calcite-type manganese(II) carbonate / r2SCAN+U / cell volume per atom: 10.3 Å3/atom; vs expt.: volume = 10.29 Å³/atom (295 K, diffraction)